Crystal  Symmetry  System  Method  Remark  Result  measured
Co6VTa  P-6m2  at 4 GPa  r²SCAN  -  unit cell dimension a 5.014 Å; length of lattice vector c 4.033 Å; mass per unit volume 11.07 g/cm³; mean nearest-neighbor separation 2.433 Å; shortest center-to-vertex distance in the Co coordination polyhedron 2.368 Å; longest Co bond length in the first coordination shell 2.646 Å  -
brucite MgH2O2  P-3m1  -  GW (G₀W₀@PBE)  -  calculated smallest direct gap 7.590 eV  -
GaInAl2O6  P-6m2  on the lattice of Sc2InGaO6  r²SCAN  -  calculated smallest direct gap 2.111 eV  -
PtCoFe2  Pmmm  -  GGA-PBEsol  -  net spin moment 1.8 Bohr magnetons per atom  -
GdLaO2S  P3m1  -  MACE-MPA-0 (machine-learned potential)  -  lowest Γ-point phonon frequency excluding acoustic modes (imaginary reported as negative) 97.82 cm-1  -
CrGa4  C2/m  -  PET-OMat-S (machine-learned potential)  doubtful: it relaxed to a cell whose proportions differ from the given one's by over 8%  atomic volume 15 Å3/atom  -
γ-C2S  -  -  r²SCAN  -  unit cell dimension a 11.24 Å; b lattice parameter 6.761 Å; length of lattice vector c 5.087 Å; mass per unit volume 2.958 g/cm³; mean nearest-neighbor separation 1.831 Å; shortest center-to-vertex distance in the Si coordination polyhedron 1.628 Å  a = 11.371, b = 6.782, c = 5.091 Å (diffraction, on the paper's own axes), density = 2.97 g/cm³ (γ, 298 K)
ZrAl3-type InPd3  I4/mmm  started as I4/mmm (form 1)  revPBE  doubtful  average DOS within approximately ±0.2 eV of the Fermi level 0.301 states/eV per atom  -
PtCo3Si8  Cmmm  at 4 GPa  GGA-PBEsol  -  average DOS within approximately ±0.4 eV of the Fermi level 0.281 states/eV per atom  -
anatase-type stannic oxide  I41/amd  -  MACE-MPA-0 (machine-learned potential)  -  enthalpy of formation -1.8 eV per atom  SnO2 (tetragonal, P42/mnm): formation enthalpy = -1.995 eV/atom (298.15 K)
WC-type niobium mononitride  -  -  GGA-PBE  -  unit cell dimension a 2.954 Å; length of lattice vector c 2.875 Å; mass per unit volume 8.169 g/cm³; mean nearest-neighbor separation 2.231 Å; minimum distance from Nb to any other atom 2.231 Å  a = 2.95, c = 2.772 Å (WC type, N-deficient, NbN0.80-NbN0.90); NbN (cubic, Fm-3m): density = 8360 kg/m³
AsTe  Fm-3m  -0.5% biaxial strain in the (001) plane  GGA-PBEsol  -  average DOS within approximately ±0.2 eV of the Fermi level 0.516 states/eV per atom; average electron speed at the Fermi level 15.20 10⁵ m/s; total energy per atom referenced to zero strain 0.664 meV/atom; average in-plane stress (tensile positive) -0.849 GPa  -
ZnHg3MgTe5  Imm2  -0.75% biaxial strain in the (100) plane  GGA-PBEsol  -  unit cell dimension a 4.574 Å; b lattice parameter 4.510 Å; length of lattice vector c 31.68 Å; mass per unit volume 6.756 g/cm³; mean nearest-neighbor separation 2.750 Å; shortest center-to-vertex distance in the Zn coordination polyhedron 2.655 Å  -
Cu3TeS3Cl  R3m  -1.6% biaxial strain in the (0001) plane  SevenNet-0 (machine-learned potential)  -  lowest Γ-point phonon frequency excluding acoustic modes (imaginary reported as negative) 46.53 cm-1  -
tin(IV) nitride (Sn3N4)  I-43d  -  GGA-PBE  doubtful  hole eff. mass (directional harmonic avg.) 2.110 m_e  -
VTiNb2O8  Pmmm  -  LAK  -  average DOS within approximately ±0.4 eV of the Fermi level 0.354 states/eV per atom; degree of spin polarisation around EF 59.72 %; maximum local spin moment 1.579 Bohr magnetons  -
Hf2SrBaO6  P4/mmm  P4/mmm order with 33% unlike pairs  GGA-PBEsol  -  atomic volume 14 Å3/atom  -
Ca3Mg3N4  P2/m  -  GGA-PBEsol  -  conduction-band effective mass 0.13 m_e  -
Nb2ZrCN2  P-3m1  -  GGA-PBE  -  calculated band gap 0.0 eV  -
GaInCu2O4  C2/m  +1% uniaxial strain along [001]  r²SCAN  -  longest Ga bond length in the first coordination shell 2.033 Å; mean lateral strain ε_lat -0.249 %  -
CdMg3O4  Pm  -  GGA-PBE  -  enthalpy of formation -2.2 eV per atom  -
antimony(III) telluride (Sb2Te3)  R-3m  -  vdW-DF2  without LO-TO splitting  highest-frequency Γ mode without LO–TO splitting 149 cm-1  highest zone-centre phonon = 165.3 cm⁻¹ (rhombohedral layered tetradymite type, single crystal, 300 K, Raman spectroscopy)
NbHfO4  Cmmm  -  GGA-PBEsol  doubtful: it includes the strain energy of another functional's geometry  enthalpy of formation -3.0 eV per atom  -
Ge2BiSbTe5  P1  P1 order with 67% unlike pairs  PET-MAD-S 1.6 (machine-learned potential)  -  enthalpy of formation -0.1 eV per atom  -